Crystal; Symmetry; Functional; Heat of formation [eV atom⁻¹]; measured
CsVTe2; C2/c; r2SCAN+rVV10; -0.82; -
B1 YTe; -; r²SCAN; -1.52; -
Gd2C6P; P-3m1; r²SCAN; -0.47; -
FeO; C2/c; HSE; -1.53; FeO (Fm-3m): formation enthalpy = -272 kJ/mol (powder, tabulated thermochemical value)
LaIF2; R-3m; r2SCAN+D4; -3.65; -
Fe5Co3; P4/mbm; r²SCAN; -0.18; -
Ca2Y2Sb2O; I4/mmm; r2SCAN+rVV10; -1.71; -
K2SnBi2; Ibam; GGA-PBE; -0.28; -
Ho2CdS4 spinel; -; r2SCAN+rVV10; -1.96; -
RbNaMn2O4; P21; r2SCAN+U+rVV10; -1.90; -
TiCl2; C2/c; r2SCAN+U+rVV10; -1.80; TiCl2 (CdI2 type, P-3m1): formation enthalpy = -1.78 eV/atom
Mg2Sc3SbO9; P3; r²SCAN; -3.09; -
Ge2SiO6; C2/m; r2SCAN+rVV10; -2.17; -
PbSnS2; Pmc21; r2SCAN+rVV10; -0.60; -
Li2CrF4; C2/m; r2SCAN+U; -2.94; -
Na8Cr7WO16; P2/m; r2SCAN+U; -2.21; -
orthorhombic Cd2SnO4; -; GGA-PBE; -1.30; -
KNaAu2S4; P4/mnc; r²SCAN; -0.63; -
LaNiC2; Amm2; r²SCAN; -0.34; -
MnNi6Al; P4/mmm; r²SCAN; -0.30; -
K2Ti4F13; Fmmm; r2SCAN+U; -3.49; -
Be2H2S3O12; C2; GGA-PBE; -1.53; -
LaYPd6; Fm-3m; GGA-PBEsol; -0.83; -
FeNiSi; Pnma; GGA-PBE; -0.42; -